Simulation summary

With SCAN, we obtain for P substituting for Si (site 2 of 4) in Si (P-1) (1 in 32) a theoretical largest gap near EF of 0.269 eV and a theoretical gap between the highest occupied and lowest unoccupied levels of 0.000 eV. In experiments on undoped Si (phase not stated), the band gap is 1.12 eV (indirect, intrinsic). With r2SCAN+D3(BJ), we obtain for S substituting for Cl (SCl) in monoclinic BeCl₂ (beryllium chloride) (C2/c) (1/20 substitution) a theoretical largest gap near EF of 4.711 eV and a theoretical gap between the highest occupied and lowest unoccupied levels of 1.904 eV. Calculations on Br substituting for Te (BrTe) in rhombohedral germanium monotelluride (+1.6% biaxial strain in the (0001) plane, 1/16 doping) with PBEsol yield a theoretical largest gap near EF of 0.208 eV and a theoretical gap between the highest occupied and lowest unoccupied levels of 0.000 eV. In experiments on undoped GeTe (R3m), the optical gap is 0.8 eV (crystalline, approximate absorption edge, probably Burstein-shifted above the true gap). With r2SCANh, we obtain for a neutral P vacancy (site 2 of 7) in GaIn6P7 (R3m) (42-atom cell) a theoretical largest gap near EF of 0.311 eV, a theoretical gap between the highest occupied and lowest unoccupied levels of 0.000 eV and a maximum site-projected spin moment of 0.070 μ_B. Calculations on a neutral Te vacancy (site 1 of 6) in MgZn2Te3 (Cm) (36-atom cell) with HSE06@PBE yield a theoretical largest gap near EF of 2.216 eV and a theoretical gap between the highest occupied and lowest unoccupied levels of 2.216 eV. With mBJ, we obtain for Si substituting for Al (SiAl) (site 1 of 3) in rhombohedral ordered Ga₀.₅Al₁.₅O₃ (R3) (8.33% Si doping) a theoretical largest gap near EF of 5.554 eV and a theoretical gap between the highest occupied and lowest unoccupied levels of 0.000 eV. When Ga0.5Al1.5O3 (alloy, R-3c) is measured, the band gap is 7.88 eV (film, XPS energy-loss onset). With HSEsol, we obtain for a neutral missing Si atom (VSi) in beta-silicon nitride (supercell of 42 atoms) a theoretical largest gap near EF of 3.626 eV, a theoretical gap between the highest occupied and lowest unoccupied levels of 0.707 eV, a total spin moment per cell of 4 μ_B and a maximum site-projected spin moment of 0.684 μ_B. In the lab, undoped Si3N4 (amorphous) shows a band gap of 5.0 eV (298 K). With LDA, we obtain for Cu substituting for Zn (CuZn) in tetragonal NaZnAs (P4/nmm) (1/8 substitution) a theoretical largest gap near EF of 0.222 eV and a theoretical gap between the highest occupied and lowest unoccupied levels of 0.000 eV. With r²SCAN, we obtain for Sc3Zn2InO8 (Cm) a theoretical largest gap near EF of 2.887 eV and a theoretical gap between the highest occupied and lowest unoccupied levels of 2.887 eV. Calculations on Sb substituting for Hf (SbHf) in orthorhombic SnHfO₄ (Cmmm) (1/4 substitution) with PBEsol yield a theoretical largest gap near EF of 1.454 eV and a theoretical gap between the highest occupied and lowest unoccupied levels of 0.000 eV. Calculations on a neutral missing Te atom (VTe) (6-fold site) in a sheet of ordered Sb₂S₁.₅Te₁.₅ (supercell of 20 atoms) with r2SCAN+D3(BJ) yield a theoretical largest gap near EF of 1.176 eV and a theoretical gap between the highest occupied and lowest unoccupied levels of 1.176 eV. Calculations on monoclinic GeSiN₂O (Cm) with PBE+D3(BJ) yield a theoretical largest gap near EF of 3.424 eV and a theoretical gap between the highest occupied and lowest unoccupied levels of 3.424 eV.